* PbTe (lead telluride), (001)-oriented slab, about 10 Å thick, with Cd for the outermost Pb: LDA (remark: doubtful) D(E) averaged from about 0.2 eV below to about 0.2 eV above E_F 0.466 states/eV per atom
* orthorhombic AlB2P2As (Imm2): PBEsol cell length a 3.413 angstrom, length of lattice vector b 3.436 angstrom, lattice constant c 15.25 angstrom, density ρ 3.445 g cm⁻³, avg. NN distance r_NN 2.079 angstrom, minimum distance between any two atoms 2.019 angstrom
* delta-MoN (P63mc), neutral O interstitial, 32-atom cell, N-rich: vdW-DF-C09 (remark: doubtful: it includes the strain energy of another functional's geometry) formation energy 3.56 eV
* orthorhombic ordered TiSi0.5Sn0.5 (Pmn2_1): PBE formation energy per atom -0.38 eV atom⁻¹
* zinc-blende ZnSe (F-43m), (110) surface, 10.0 Å film: TPSS EA 3.69 eV; vs observed: electron affinity = 4.12 eV ((110) face, photoemission ionisation energy minus band gap)
* monoclinic NbZr2Hf5N8 (Pm): r2SCAN D(E) averaged from about 0.4 eV below to about 0.4 eV above E_F 0.288 states/eV per atom
* monoclinic VNbTa2Ti2Si12 (C2): RPBE D(E) averaged from about 0.4 eV below to about 0.4 eV above E_F 0.296 states/eV per atom
* PbCrO4 (P21/c), (001) surface, 10.4 Å film: PBEsol (remark: doubtful) avg. NN distance r_NN 1.778 angstrom, film thickness measured between the outermost atomic centers 9.941 angstrom, minimum distance between any two atoms 1.611 angstrom
* trigonal Zn5MgS3Se3 (P3m1), In_{Zn} center (site 1 of 5), 1 in 15: PBEsol (remark: doubtful: the moment doesn't fit the electron count, so bands are partly filled on this k-mesh) M_tot per cell 0.875 Bohr magnetons, largest on-site spin moment 0.196 Bohr magnetons
* cubic CdSr (Pm-3m): r2SCAN D(E) averaged from about 0.4 eV below to about 0.4 eV above E_F 0.699 states/eV per atom
* (001) rock-salt niobium carbide surface, 11.1 Å film: PBEsol avg. NN distance r_NN 2.166 angstrom, film thickness measured between the outermost atomic centers 8.987 angstrom, minimum distance between any two atoms 2.083 angstrom
* Co2NiSi6 (Immm), (100) surface, 7.5 Å film: PBE D(E) averaged from about 0.2 eV below to about 0.2 eV above E_F 0.518 states/eV per atom
* (010) orthorhombic Al4TaTi surface (Amm2), 3.9 Å film: PBEsol avg. NN distance r_NN 2.734 angstrom, film thickness measured between the outermost atomic centers 2.102 angstrom, minimum distance between any two atoms 2.639 angstrom
* monoclinic ordered In0.25Ga0.25Al0.5Sb0.5As0.5 (Pm): PBEsol mean bond length at the Sb site for 4-fold coordination 2.667 angstrom, mean bond length at the As site for 4-fold coordination 2.544 angstrom
* cubic ordered Sn0.375Ge0.625 (P-43m): PBE average volume per atom 28.5 A^3/atom
* (010) orthorhombic Sc5YN6 surface (Cmmm), 6.8 Å film: r2SCAN avg. NN distance r_NN 2.251 angstrom, film thickness measured between the outermost atomic centers 4.679 angstrom, minimum distance between any two atoms 2.212 angstrom